First-principles data

DFT-PBE gives Cu3BiS3 (P212121) (-3.6% biaxial strain in the (100) plane, other dimensions held) a hole effective mass (harmonic mean over directions) of 0.722 m_0, a ΔE vs. the undeformed cell of 14.76 meV per atom and an average in-plane normal stress (+ tensile, − compressive) of -3.387 GPa.

MACE-MPA-0+D3(BJ) (machine-learned potential) gives CdZnTe2 (P3m1) (remark: without LO-TO splitting) a top zone-centre optical mode of 169 cm^-1.

SevenNet-l3i5+D3(BJ) (machine-learned potential) gives hafnium trisulfide (HfS$_{3}$) (P2$_{1}$/m) a cell volume per atom of 20 Å³/atom.

MACE-MPA-0 (machine-learned potential) predicts that Fe$_{3}$Ni$_{6}$GeSi$_{2}$ (P-3m1) (remark: without LO-TO splitting) has a top zone-centre optical mode of 277 cm^-1.

DFT-PBEsol gives sodium disilicate (Na$_{2}$Si$_{2}$O$_{5}$) (P4/mmm) (-0.5% isotropic strain within the (100) plane) a cell volume per atom of 10 Å³/atom. When unstrained Na2Si2O5 (P21/c) is measured, the volume is 12.80 Å³/atom (diffraction).

DFT-PBE predicts that InAg4Cd2Sn (R-3m) has a cell volume per atom of 21 Å³/atom.

PBE+D3(BJ) gives Mo$_{2}$TeS$_{3}$ (Cm) (under uniaxial strain of +1% in the [001] direction) a hole effective mass (harmonic mean over directions) of 0.910 m_0, a ΔE vs. the undeformed cell of 0.976 meV per atom and a tension-positive uniaxial stress of 1.785 GPa.

DFT-r2SCAN gives Sc$_{3}$Al$_{2}$InN$_{6}$ (P1) (ordered P1 structure) a formation energy of -1.5 eV/atom.

DFT-PBEsol gives a sheet of W2MoS3Se3 (-1.2% uniaxial strain in its plane, at right angles to a shortest lattice vector) an in-plane strain perpendicular to the loading direction of 0.242 %.

DFT-PBE gives lanthanum scandate (LaScO$_{3}$) (I4/mcm) a hole effective mass (harmonic mean over directions) of 0.794 m_0.

GW (G0W0 from PBEsol) gives zinc telluride (ZnTe) ((001)-plane biaxial strain: +3%, cell clamped out of plane) a computed band gap of 1.8 eV. Measurements on unstrained ZnTe (F-43m) find a band gap of 2.29 eV (298 K).

DFT (LDA) gives Pb$_{5}$SSe$_{2}$Te$_{2}$ (Imm2) a formation energy of -0.4 eV/atom.

DFT-r2SCAN gives TiPt$_{2}$PdSi$_{4}$ (Pm) (-3% isotropic strain within the (001) plane) an electronic DOS in a window of about ±0.2 eV centered on the Fermi energy of 0.505 states/eV per atom, a ΔE vs. the undeformed cell of 23.27 meV per atom and an average in-plane normal stress (+ tensile, − compressive) of -8.437 GPa.

DFT-PBE gives Mg$_{3}$SnO$_{4}$ (Pm-3m) an electronic DOS in a window of about ±0.2 eV centered on the Fermi energy of 0.068 states/eV per atom.

PET-OMAD-S (machine-learned potential) gives CdZnO2 (P-4m2) (+4.5% shear strain between [110] and [001]) (remark: without LO-TO splitting) a top zone-centre optical mode of 485 cm^-1.

HSE06@PBE gives AlB2N3 (Cm) a computed band gap of 3.6 eV.

DFT-PBE gives omega-tungsten diboride (-1.6% isotropic strain within the (10-10) plane) a cell volume per atom of 9 Å³/atom. Experiment gives unstrained WB2 (P63/mmc) a volume of 8.91 Å³/atom (diffraction).

DFT (LDA) gives AlIn$_{3}$SbAs$_{3}$ (R3m) (remark: doubtful: it includes the strain energy of another functional's geometry) a formation energy of -0.2 eV/atom.

DFT-PBE gives GaAlN2 (R3m) a VRH shear modulus G of 110.8 GPa, an E$_{Hill}$ of 276.5 GPa, an elastic modulus C$_{11}$ of 366.2 GPa, an elastic modulus C$_{12}$ of 108.0 GPa and an elastic modulus C$_{13}$ of 74.68 GPa.

r²SCAN+rVV10 predicts that Sn$_{5}$Ge$_{3}$O$_{8}$ (Imm2) (+0.75% isotropic strain within the (001) plane) has a hole effective mass (harmonic mean over directions) of 1.565 m_0, a ΔE vs. the undeformed cell of 1.179 meV per atom and an average in-plane normal stress (+ tensile, − compressive) of 1.568 GPa.

DFT-PBEsol predicts that Ca$_{2}$Zr$_{2}$Se$_{3}$Te$_{3}$ (Amm2) has a cell volume per atom of 30 Å³/atom.

DFT-PBE predicts that WMo$_{3}$Se$_{2}$Te$_{6}$ (Imm2) (+0.75% [001]/[100] shear strain) (remark: doubtful) has a hole effective mass (harmonic mean over directions) of 0.735 m_0.

GW (G0W0 from PBE) predicts that 2H-tungsten diselenide (P6$_{3}$/mmc) (-1.5% isotropic strain within the (0001) plane) has a computed band gap of 1.2 eV. Experiment gives unstrained WSe2 (2H, P63/mmc) a band gap of 1.2 eV.

mBJ predicts that Cd3Zn2S3Se2 (R3m) (-4.5% uniaxial strain along [1-100], other dimensions held) has a hole effective mass (harmonic mean over directions) of 0.494 m_0.

DFT (LDA) predicts that Co$_{3}$Pt$_{2}$Ni$_{3}$ (P-4m2) (+1.6% isotropic strain within the (001) plane) has a (001) out-of-plane strain of -1.858 %.

LDA+U gives V$_{2}$WMoO$_{8}$ (P-6m2) an electronic DOS in a window of about ±0.4 eV centered on the Fermi energy of 0.080 states/eV per atom, a DOS spin polarization near E$_{F}$ of 44.85 % and a maximum spin magnetic moment on a single atom of 1.094 μB.

DFT-PBE gives IrCo$_{3}$Si$_{4}$ (R3) (-1% isotropic strain within the (0001) plane) (remark: without LO-TO splitting) a top zone-centre optical mode of 423 cm^-1.

DFT-PBE predicts that FeNiB$_{2}$ (I-4m2) (+3.6% isotropic strain within the (100) plane) has a cell volume per atom of 8 Å³/atom.

PBE+U predicts that Gd$_{3}$IrNi (C2/m) has a formation energy of -0.5 eV/atom.

MACE-MPA-0 (machine-learned potential) predicts that SiGe (Cm) has a cell volume per atom of 22 Å³/atom.

DFT (LDA) predicts that TaTi$_{2}$IrO$_{8}$ (Pmmm) (remark: doubtful: it includes the strain energy of another functional's geometry) has a formation energy of -2.8 eV/atom.

DFT-r2SCAN predicts that TaNbCN (P4/mmm) (under uniaxial strain of +1.5% in the [001] direction) has a computed band gap of 0.0 eV.